DFT results

DFT-HSE06 gives tetragonal Ga$_{2}$GeSe [#122] a calculated energy gap of 1.10 eV. DFT-r2SCAN predicts that Co substituting for Rh (next to 2 Rh and 6 Sn) in Rh3Sn4 [R-3m] (1 in 12) has a ΔE$_{sub}$ of 1.40 eV. DFT-HSE06 predicts that cubic Fr$_{2}$PdBr$_{6}$ [#225] has a calculated largest energy gap near the Fermi level of 1.744 eV and a calculated energy gap between occupied and unoccupied states of 1.744 eV. HSEsol gives the (110) surface of Rb2VF2Cl4 [C2/m] (22.4 Å film) an E$_{vac}$ − E$_{VBM}$ of 7.62 eV. DFT-PBEsol gives a substitutional nickel impurity at the platinum site in tetragonal PtAl$_{8}$ [#139] (1 of 8 replaced) a N(E) within ~0.4 eV of E$_{F}$ of 0.392 states/eV per atom. DFT-HSE06 gives the neutral oxygen self-interstitial in rhombohedral calcium titanium trioxide [#148] (40-atom supercell) a calculated largest energy gap near the Fermi level of 5.052 eV and a calculated energy gap between occupied and unoccupied states of 5.052 eV. Experimentally, undoped CaTiO3 (perovskite, Pnma) has a band gap of 3.5 eV (approximate). DFT-r2SCAN predicts that Ga substituting for Si in CaLa2Si2 [P4/mbm] (1 in 12) has a lattice parameter a of 7.838 Å, a lattice parameter c of 4.535 Å, an average nearest-neighbor distance at the doped site of 2.510 Å and a ΔV$_{atom}$/V$_{atom}$ of 0.548 %. DFT-r2SCAN predicts that a (010) slab of triclinic Ba$_{2}$Se$_{3}$ [#2] (film thickness 4.9 Å) has an E$_{vac}$ − E$_{VBM}$ of 4.26 eV. DFT-PBEsol predicts that the (11-20) surface of La2SbSe [R-3m] (4.4 Å film) has a specific surface energy of 0.93 J m-2. DFT-PBEsol predicts that the neutral gallium self-interstitial in orthorhombic InGa$_{3}$Al$_{3}$Sb$_{7}$ [#44] (28-atom supercell, referenced to the pure elements) has a formation energy E$_{f}$ of 1.38 eV. DFT-r2SCAN gives a substitutional nickel impurity at the cobalt site in tetragonal CoCu$_{2}$Al$_{2}$ [#107] (1 of 5 replaced) a N(E) within ~0.4 eV of E$_{F}$ of 0.372 states/eV per atom, an electron spin polarization in an energy window around E$_{F}$ of -16.45 %, a net spin magnetic moment per cell of 3.77 Bohr magnetons and a maximum local spin moment of 1.083 Bohr magnetons. DFT-r2SCAN gives In substituting for Ir in IrCo5Ni [I4mm] (1 in 5) a N(E) within ~0.4 eV of E$_{F}$ of 0.893 states/eV per atom, an electron spin polarization in an energy window around E$_{F}$ of -57.26 % and a maximum local spin moment of 2.017 Bohr magnetons. DFT-r2SCAN predicts that Hg2InAlCl4 [Cm] has a lattice parameter a of 6.163 Å, a lattice parameter b of 13.12 Å and a lattice parameter c of 6.342 Å. DFT-r2SCAN gives a (010) slab of orthorhombic PtPd$_{5}$Cu$_{6}$ [#65] (film thickness 18.9 Å) (remark: doubtful) a N(E) within ~0.2 eV of E$_{F}$ of 0.994 states/eV per atom. DSH gives Mo substituting for Nb in Ba2LaNbO6 [R-3] (1 in 4) (remark: doubtful) a calculated largest energy gap near the Fermi level of 2.692 eV. r2SCAN+D3(BJ)-ATM gives a substitutional lithium impurity at the tantalum site (site 2 of 2) in 4Hb-tantalum disulphide [#194] (1 of 12 replaced) a ΔE$_{sub}$ of 2.66 eV. DFT (LDA) gives the neutral magnesium vacancy (site 2 of 2) in monoclinic Mg$_{2}$Zn$_{6}$S$_{7}$Se [#8] (32-atom supercell, referenced to the pure elements) (remark: doubtful: it includes the strain energy of another functional's geometry) a formation energy E$_{f}$ of 5.50 eV. mBEEF gives a substitutional ruthenium impurity at the zinc site in stannite-type copper zinc tin sulphide (1 of 5 replaced) (remark: doubtful: it includes the strain energy of another functional's geometry) a ΔE$_{sub}$ of 2.81 eV. DFT-r2SCAN predicts that a (010) slab of orthorhombic Ca$_{6}$Pd$_{5}$Ag [#65] (film thickness 14.9 Å) (remark: doubtful) has a N(E) within ~0.2 eV of E$_{F}$ of 0.316 states/eV per atom. HISS+SOC gives a (11$\bar{2}$0) slab of rhombohedral Ta$_{2}$RuCoSi$_{2}$ [#166] (film thickness 5.9 Å) a work function Φ of 4.65 eV. HISS predicts that a (0001) slab of hexagonal VPd$_{3}$ [#194] (film thickness 6.6 Å) (remark: doubtful: the cells may be in different spin or electronic states, so their differences needn't come from the stated change) has a N(E) within ~0.2 eV of E$_{F}$ of 0.418 states/eV per atom, an electron spin polarization in an energy window around E$_{F}$ of 25.43 % and a maximum local spin moment of 2.576 Bohr magnetons. DFT-PBEsol gives Rb2GeF6 [P-3m1] a mean atomic volume of 15.7 Å³ per atom. Experimentally, Rb2GeF6 (P-3m1) has a volume of 15.61 Å³/atom (diffraction). optB88-vdW gives a substitutional tantalum impurity at the niobium site in cubic Sr$_{3}$Nb$_{4}$O$_{12}$ [#204] (1 of 8 replaced) a N(E) within ~0.4 eV of E$_{F}$ of 0.178 states/eV per atom. PET-OMat-S (machine-learned potential) predicts that Co8InGaAl6 [Fmmm] has an incompressibility of 168 GPa.